{"compound": "Ga4SnO8", "space_group": "C2/m", "method": "r2SCANh", "computed direct band gap [eV]": 3.94, "computed energy gap including spin-orbit interaction [eV]": 3.91, "density [g/cc]": 5.87, "energy relative to competing phases [meV/atom]": 10}
{"compound": "Sr2Ge3O8", "space_group": "P63mc", "method": "hybrid DFT (HSE06)", "computed direct band gap [eV]": 4.13}
{"compound": "In2Ti2O7", "space_group": "C2/m", "method": "hybrid DFT (HSE06)", "computed direct band gap [eV]": 4.88, "density [g/cc]": 4.84, "energy relative to competing phases [meV/atom]": 16}
{"compound": "ZnGa2GeN4", "space_group": "I-42m", "method": "hybrid DFT (HSE06)", "computed direct band gap [eV]": 3.00, "density [g/cc]": 6.10, "energy relative to competing phases [meV/atom]": 9, "observed": "ZnGa2GeN4 (alloy, P63mc): band gap = 3.02 eV"}
{"compound": "wurtzite-derived zinc silicon nitride", "method": "hybrid DFT (HSE06)", "computed direct band gap [eV]": 5.16}
{"compound": "Te4O9", "space_group": "R-3", "method": "hybrid DFT (HSE06)", "computed direct band gap [eV]": 3.76, "computed energy gap including spin-orbit interaction [eV]": 3.56}
{"compound": "Cu2BeSiTe4", "space_group": "I-42m", "method": "hybrid DFT (HSE06)", "computed direct band gap [eV]": 1.06}
{"compound": "TeSe3O", "space_group": "P1", "method": "hybrid DFT (HSE06)", "computed direct band gap [eV]": 2.11}
{"compound": "CaV2O6", "space_group": "C2/m", "method": "r2SCANh", "computed direct band gap [eV]": 4.22, "density [g/cc]": 3.11, "energy relative to competing phases [meV/atom]": -15}
{"compound": "TlFeMo2O8", "space_group": "P-3m1", "method": "hybrid DFT (HSE06)", "computed direct band gap [eV]": 3.92, "density [g/cc]": 4.49, "energy relative to competing phases [meV/atom]": -41}
{"compound": "LaAsP", "space_group": "P21/c", "method": "hybrid DFT (HSE06)", "computed direct band gap [eV]": 1.36}
{"compound": "CaYO(BO3)", "space_group": "Pnma", "method": "hybrid DFT (HSE06)", "computed direct band gap [eV]": 6.07}
{"compound": "LT-TiPtGe", "method": "hybrid DFT (HSE06)", "computed direct band gap [eV]": 2.57}
{"compound": "ordered Sn0.5Si0.5C", "space_group": "Pna21", "method": "hybrid DFT (HSE06)", "computed direct band gap [eV]": 3.26}
{"compound": "Sc2In4O9", "space_group": "P-3c1", "method": "DFT (r2SCAN)", "computed direct band gap [eV]": 3.18}
{"compound": "double perovskite barium indium tantalate", "method": "hybrid DFT (HSE06)", "computed direct band gap [eV]": 5.97, "computed energy gap including spin-orbit interaction [eV]": 5.88, "density [g/cc]": 7.77, "energy relative to competing phases [meV/atom]": -65}
{"compound": "ordered Ge0.125Si0.875", "space_group": "R3m", "method": "hybrid DFT (HSE06)", "computed direct band gap [eV]": 1.99, "density [g/cc]": 2.74, "energy relative to competing phases [meV/atom]": 7}
{"compound": "indium(II) chloride (InCl2)", "space_group": "Pnna", "method": "hybrid DFT (HSE06)", "computed direct band gap [eV]": 4.13, "density [g/cc]": 3.01, "energy relative to competing phases [meV/atom]": 12, "observed": "InCl2 (orthorhombic): density = 3.64 g/cm³"}
{"compound": "tetracyanoethylene (C6N4)", "space_group": "P42/mnm", "method": "hybrid DFT (HSE06)", "computed direct band gap [eV]": 3.96, "density [g/cc]": 1.00, "energy relative to competing phases [meV/atom]": 686}
{"compound": "CuAuTe2Se2", "space_group": "P2/c", "method": "hybrid DFT (HSE06)", "computed direct band gap [eV]": 0.60, "computed energy gap including spin-orbit interaction [eV]": 0.20}
{"compound": "calcium metagermanate (CaGeO3)", "space_group": "P-1", "method": "hybrid DFT (HSE06)", "computed direct band gap [eV]": 5.22}
{"compound": "CuZn3InS5", "space_group": "P1", "method": "r2SCANh", "computed direct band gap [eV]": 2.06, "computed energy gap including spin-orbit interaction [eV]": 2.05, "density [g/cc]": 4.39, "energy relative to competing phases [meV/atom]": 10}
{"compound": "AlSiCN", "space_group": "P3m1", "method": "hybrid DFT (HSE06)", "computed direct band gap [eV]": 5.36}
{"compound": "SrZrN2", "space_group": "R-3m", "method": "hybrid DFT (HSE06)", "computed direct band gap [eV]": 1.72, "computed energy gap including spin-orbit interaction [eV]": 1.13, "density [g/cc]": 5.95, "energy relative to competing phases [meV/atom]": 11}